According to GGA-PBE, Au$_3$Ag$_3$Sn$_2$ (Amm2, No. 38) (-2.4% biaxial strain in the (001) plane) has an a of 4.967 Å, a b-axis length of 5.842 Å, a lattice constant c of 10.66 Å, a density ρ of 12.37 g/cc, a ⟨d$_{NN}$⟩ of 2.909 Å and a shortest bond length from Au to its first coordination sphere of 2.919 Å. According to r²SCAN, Ba$_3$HfSn$_2$O$_9$ (P4/mmm, No. 123) has a computed lowest direct band-gap energy E$_{dir}$ of 2.510 eV. At the LDA level, LaScO$_3$ (lanthanum scandium oxide) (P3m1, No. 156) shows an atomic volume of 13 Å^3/atom. When LaScO3 (Pnma) is measured, the volume is 13.31 Å³/atom (diffraction). At the GGA-PBE level, MgCd$_2$ZnTe$_4$ (I-4, No. 82) (+0.5% biaxial strain in the (001) plane) shows a computed bandgap of 1.1 eV.